With PET-OMAD-S (machine-learned potential), we obtain for In2Al4P3Sb3 [No. 156] (in the In2Ga4P3Sb3 lattice) (remark: without LO-TO splitting) a top optical phonon of 428 cm⁻¹. With r²SCAN, we obtain for Pb4SnS4Se [R-3m] (+2% biaxial strain in the (0001) plane, other dimensions held) (remark: without LO-TO splitting) a top optical phonon of 220 cm⁻¹. Calculations on Ga2Al2PBi3 [No. 156] with PET-MAD-S 1.6 (machine-learned potential) (remark: without LO-TO splitting) yield a top optical phonon of 396 cm⁻¹. Calculations on ZrMg2Ga [No. 139] with PBEsol (remark: without LO-TO splitting) yield a top optical phonon of 311 cm⁻¹. Calculations on ZrV3C4 [No. 25] (in the TiV3C4 lattice) with PBEsol (remark: without LO-TO splitting) yield a top optical phonon of 765 cm⁻¹. With HSE06, we obtain for W2IrNi [No. 123] (remark: without LO-TO splitting) a top optical phonon of 230 cm⁻¹. With r²SCAN, we obtain for Ta5Pt [No. 12] (biaxially strained by +1.5% in the (100) plane) (remark: without LO-TO splitting) a top optical phonon of 185 cm⁻¹. Calculations on Mg3AlN3 [No. 123] with HISS (remark: without LO-TO splitting) yield a top optical phonon of 1064 cm⁻¹. Calculations on CuAl2-type In2Cu ([001]–[100] shear strain: +4.5%) with HISS (remark: without LO-TO splitting) yield a top optical phonon of 174 cm⁻¹. Calculations on Mg2Hg2Se3Te [No. 160] (biaxially strained by -2% in the (11-20) plane) with r²SCAN (remark: without LO-TO splitting) yield a top optical phonon of 319 cm⁻¹. With PET-OMat-S (machine-learned potential), we obtain for CsYSTe [R3m] (remark: without LO-TO splitting) a top optical phonon of 223 cm⁻¹. With r²SCAN, we obtain for K2Te5 [C2/m] (remark: without LO-TO splitting) a top optical phonon of 165 cm⁻¹. With SevenNet-0 (machine-learned potential), we obtain for CoAuP [P4/nmm] (remark: without LO-TO splitting) a top optical phonon of 383 cm⁻¹. Experiment gives unstrained Cu2ZnSnS4 (I-4) a highest zone-centre phonon of 352 cm⁻¹ (single crystal, polarised Raman scattering). Calculations on copper zinc tin sulphide (Cu2ZnSnS4) [No. 121] (ε_[100] = +0.75%, uniaxial) with r²SCAN (remark: without LO-TO splitting) yield a top optical phonon of 348 cm⁻¹. With GFN1-xTB (tight binding), we obtain for InAl4As4Sb [No. 119] (remark: without LO-TO splitting) a top optical phonon of 370 cm⁻¹. Calculations on strontium hexafluoroplumbate(IV) (SrPbF6) [No. 148] ([1-100]–[11-20] shear strain: +2.25%) with r²SCAN (remark: without LO-TO splitting) yield a top optical phonon of 555 cm⁻¹. With PBEsol, we obtain for Sb3O4I [P4/mmm] (remark: without LO-TO splitting) a top optical phonon of 489 cm⁻¹. Calculations on CdHg3S3Se [No. 160] with r²SCAN (remark: without LO-TO splitting) yield a top optical phonon of 278 cm⁻¹. With rVV10, we obtain for magnesium telluride (MgTe) [No. 166] (+2% [11-20] uniaxial strain, lateral dimensions fixed) (remark: without LO-TO splitting) a top optical phonon of 237 cm⁻¹. With HSE06, we obtain for MgCdTe2 [No. 123] (remark: without LO-TO splitting) a top optical phonon of 137 cm⁻¹. Calculations on AuSnBi [F-43m] with PBEsol (remark: without LO-TO splitting) yield a top optical phonon of 96 cm⁻¹. With PBEsol, we obtain for SrAgGa3 [I4mm] (remark: without LO-TO splitting) a top optical phonon of 198 cm⁻¹. With r²SCAN, we obtain for Pb6SSe5 [No. 12] (biaxially strained by +0.5% in the (100) plane) (remark: without LO-TO splitting) a top optical phonon of 165 cm⁻¹. With PBEsol, we obtain for CsRb2LuI6 [No. 146] (remark: without LO-TO splitting) a top optical phonon of 126 cm⁻¹. With r²SCAN, we obtain for Fe2CrCSn [No. 123] (remark: without LO-TO splitting) a top optical phonon of 583 cm⁻¹. Calculations on AgCu5 [No. 47] with EAM (force field) (remark: without LO-TO splitting) yield a top optical phonon of 253 cm⁻¹. Calculations on MgBe2F6 [No. 162] with r²SCAN (remark: without LO-TO splitting) yield a top optical phonon of 637 cm⁻¹. Calculations on MgPdGa [No. 187] with HSE06 (remark: without LO-TO splitting) yield a top optical phonon of 238 cm⁻¹. With HSE06, we obtain for Li2BaSrSb2 [No. 164] (remark: without LO-TO splitting) a top optical phonon of 347 cm⁻¹. With HSE06, we obtain for CdZn3Se4 [No. 160] (under biaxial strain of +2.4% in the (11-20) plane, other dimensions fixed) (remark: without LO-TO splitting) a top optical phonon of 221 cm⁻¹. In the lab, SnO2 (rutile, P42/mnm) shows a highest zone-centre phonon of 779.2 cm⁻¹ (powder, Raman). Calculations on tin(IV) oxide (SnO2) [No. 72] with PBEsol (remark: without LO-TO splitting) yield a top optical phonon of 847 cm⁻¹. Calculations on Heusler ZrPd2Al [No. 225] (biaxially strained by +1% in the (001) plane) with r²SCAN (remark: without LO-TO splitting) yield a top optical phonon of 251 cm⁻¹.